Simulation summary

r²SCAN+rVV10 predicts that MgBeTe2 (P3m1) has a heat of formation of -0.59 eV/atom. r²SCAN+U+rVV10 gives Bi2FePdO6 (Pc) a heat of formation of -1.22 eV/atom. r2SCAN predicts that orthorhombic Ca₄O₃ (Pmmm, orthorhombic) has a heat of formation of -2.72 eV/atom. r2SCAN gives triclinic LiMg₂CoFeS₅ (P1, triclinic) a heat of formation of -1.10 eV/atom. r2SCAN predicts that rhombohedral La₂VAl₃ (R-3m, rhombohedral) has a heat of formation of -0.42 eV/atom. r²SCAN+U predicts that NbV2O6 (P21/c) has a heat of formation of -2.71 eV/atom. r2SCAN predicts that orthorhombic Sc₃RuC₄ (Immm, orthorhombic) has a heat of formation of -0.58 eV/atom. r2SCAN predicts that monoclinic Ta₄Mn₅CoAl₂ (C2/m, monoclinic) has a heat of formation of -0.24 eV/atom. r2SCAN predicts that Ni7B (Pnma) has a heat of formation of -0.06 eV/atom. PBEsol gives monoclinic ThFe (P2₁/m, monoclinic) a heat of formation of -0.04 eV/atom. r²SCAN+rVV10 gives Cu2MgMn3O8 (P4332) a heat of formation of -1.93 eV/atom. r2SCAN gives hexagonal TiWC₂ (P6₃/mmc, hexagonal) a heat of formation of -0.60 eV/atom. r2SCAN predicts that orthorhombic ZnPtO₂ (Pmna, orthorhombic) has a heat of formation of -1.02 eV/atom. r²SCAN+U+rVV10 predicts that monoclinic BiNi₂TiO₆ (C2, monoclinic) has a heat of formation of -1.72 eV/atom. r2SCAN predicts that orthorhombic Zr₂IrSn (Amm2, orthorhombic) has a heat of formation of -0.69 eV/atom. r2SCAN gives hexagonal BaSrRuNbO₆ (P6₃/mmc, hexagonal) a heat of formation of -2.68 eV/atom. r²SCAN+rVV10 predicts that monoclinic Cd₄AlPTe₄ (P2₁, monoclinic) has a heat of formation of -0.51 eV/atom. r²SCAN+rVV10 gives triclinic HgThMoSe₆ (P1, triclinic) a heat of formation of -0.97 eV/atom. r2SCAN gives monoclinic LiAg₂VO₄ (Cc, monoclinic) a heat of formation of -1.67 eV/atom. r2SCAN gives trigonal MnTe₂ (P-3m1, trigonal) a heat of formation of -0.40 eV/atom. As measured, MnTe2 (Pa-3) has a formation enthalpy of -124.7 kJ/mol (powder, 298 K, EMF with liquid electrolyte). r²SCAN+rVV10 predicts that cubic RuO₄ (I-43m, cubic) has a heat of formation of -0.66 eV/atom. When RuO4 (monoclinic, C2/c) is measured, the formation enthalpy is -240 kJ/mol (298 K). optB88-vdW gives Nb2SeS2 (C2221) a heat of formation of -1.12 eV/atom. r2SCAN gives orthorhombic Na₂PtZrO₅ (Pnma, orthorhombic) a heat of formation of -2.00 eV/atom. r2SCAN predicts that rhombohedral W₅Si₂ (R-3m, rhombohedral) has a heat of formation of 0.19 eV/atom.